Calculated properties

Formula; Space group; System; Theory; Remark; Average volume per atom [A^3/atom]; experimental value
RbO3Cl; R3m, no. 160; -; r²SCAN; -; 17.1; volume 17.51 Å³/atom (diffraction)
Ag3PtCu2Al2; Fmmm, no. 69; -; PET-MAD-S 1.6 (machine-learned potential); -; 14.7; -
ScClIBr; C2, no. 5; -; rev-vdW-DF2; -; 32.5; -
wurtzite CdSe; -; -1% biaxial strain parallel to (10-10); PBEsol; -; 27.9; unstrained CdSe (P63mc): volume 28.05 Å³/atom (diffraction)
L21 MnIr2Ga; -; -; MS-B86bl; -; 13.7; -
CuGa3As2Se2; P-4m2, no. 115; pressure: 3 GPa; PET-MAD-S 1.6 (machine-learned potential); -; 21.4; -
NiCu5Sn2; Amm2, no. 38; -; PBEsol; -; 13.5; -
Pt2Pd2Mg; Immm, no. 71; -; r2SCAN+D3(BJ); -; 14.9; -
ordered Mg0.25Zn0.75S0.25Se0.75; Cm, no. 8; -; PBEsol; -; 22.4; -
Ga3NPAs; P3m1, no. 156; -; rev-vdW-DF2; -; 18.3; -
ZrAl3; Pm-3m, no. 221; pressure: 12 GPa; LDA; -; 15.1; ZrAl3 (I4/mmm) at ambient pressure: volume 17.34 Å³/atom (diffraction)
Sr4Te3; R-3m, no. 166; pressure: 1 GPa; PET-OMat-S+D3(BJ) (machine-learned potential); -; 38.4; -
ordered Cs1.5K0.5Te; P-4m2, no. 115; -; vdW-DF; -; 56.6; -
Ag2HfZn3; P4/mmm, no. 123; -; LDA; -; 15.1; -
BaMgC2O6; R-3, no. 148; -; HSE06; -; 12.4; BaMgC2O6 (R32): volume 12.21 Å³/atom (diffraction)
KLi2AsS4; I-42m, no. 121; -; r²SCAN; -; 22.4; -
Sr2CoZnO2Se2; P3m1, no. 156; [11-20] axis strained uniaxially by -1%; r²SCAN; not the ground state; 20.3; -
Pt8NiPd; P4/m, no. 83; +0.8% biaxial strain parallel to (001); HSE06; doubtful; 15.0; -
B5N2PAs2; Cm, no. 8; -; PET-OMat-S (machine-learned potential); -; 10.1; -
Mo2SnC; P-6m2, no. 187; -; SCAN; -; 14.4; -
CsWBr6; R-3m, no. 166; +4.5% biaxial strain parallel to (0001); r2SCAN+SOC; -; 37.8; -
CdTl4P4S; R3m, no. 160; pressure: 0.5 GPa; PBEsol; -; 26.5; -
CsInW2O8; P-3m1, no. 164; -2% biaxial strain parallel to (10-10); r²SCAN; -; 19.8; -
Cu2GaBTe3Se; P1; -; PBEsol; -; 22.6; -